compound & symmetry & case & method & heat of formation [eV atom⁻¹] & observed \\
\hline
Hf0.733Ti0.267N & Fm-3m & random alloy & r2SCAN meta-GGA & -1.88 & - \\
YbNi$_{5}$ intermetallic & P6/mmm & - & r2SCAN meta-GGA & -0.20 & formation enthalpy -125.4 kJ/mol \\
V8O15 & P-1 & - & r2SCAN meta-GGA & -2.66 & formation enthalpy -5490 kJ/mol (powder, 298.15 K, combustion calorimetry) \\
Cu2HgSnTe3.6S0.4 & I-42m & random-alloy phase & r²SCAN+rVV10 & -0.18 & - \\
C$_{3}$H$_{4}$KN$_{7}$O & P2$_{1}$ & - & r²SCAN+rVV10 & -0.26 & - \\
As$_{2}$Te$_{2.222}$Se$_{0.778}$ & C2/m & random-alloy phase & r²SCAN+rVV10 & -0.03 & - \\
GaAlF4 & C2/m & - & r²SCAN+rVV10 & -3.12 & - \\
LaV0.25Y0.75O3 & P21/c & random alloy & r²SCAN+U & -3.68 & - \\